Computed values

formula	space group	system	theory	remark	result	lab value
MgCd7O8	P3m1	Mg vacancy	r2SCAN with HSE06 band edges	further charges may be stable	unpaired electrons (charge +3) 1; unpaired electrons (charge +2) 0.00; unpaired electrons (charge 0) 0.00; unpaired electrons (charge -1) 1; unpaired electrons (charge -2) 0.00	-
Al0.208Ga1.792O3	R-3c	configurationally random alloy	HSE	-	theoretical band gap 4.9 eV	-
Bi6SeO12	R-3	O interstitial	HSE	-	transition level above valence band (-1/-2) 1.92 eV; transition level below conduction band (-1/-2) 1.11 eV	-
orthorhombic ScGdO3	-	-	r²SCAN	-	volume 13 Å³ per atom	volume 12.47 Å³/atom (diffraction)